First-principles data

Within optPBE-vdW, Ag2CdGeS3Se (Cm) is found to have a volume of 24.8 Å³ per atom. Within r2SCAN, TiHf2 (Cmmm) is found to have a volume of 20.6 Å³ per atom. Within rVV10, mercuric cyanamide (P2_1/c) is found to have a volume of 15.7 Å³ per atom. Experiment gives HgCN2 (P21/c) a volume of 15.25 Å³/atom (diffraction). Within LDA, MgNiCuZn (F-43m) is found to have a volume of 12.4 Å³ per atom. Within HSE06, Pd3PtGe4 (Pm) is found to have a volume of 16.1 Å³ per atom. Ti3Ta3Al2C4 (P-3m1) was studied in r2SCAN+SOC, where its volume equals 12.9 Å³ per atom. ordered NiSn1.25Ge0.75 (P-43m) (+0.8% uniaxial strain along [001]) was studied in HISS, where its volume equals 17.9 Å³ per atom. InGa4P3Sb2 (R3m) (+1.5% biaxial strain in the (0001) plane) was studied in PET-OMAD-S+D3(BJ) (machine-learned potential), where its volume equals 24.1 Å³ per atom. BaPt2As (I-42d) (-1% uniaxial strain along [110]) was studied in r2SCAN+SOC, where its volume equals 27.5 Å³ per atom. ScZr4NbSi4 (P4/m) was studied in PBEsol, where its volume equals 17.8 Å³ per atom. Within PET-MAD-S 1.6 (machine-learned potential), Hf3Zr3Rh4Cu2 (I4/mmm) is found to have a volume of 17.4 Å³ per atom. Within r2SCAN+rVV10, GeInSbSe (P3m1) is found to have a volume of 29.7 Å³ per atom.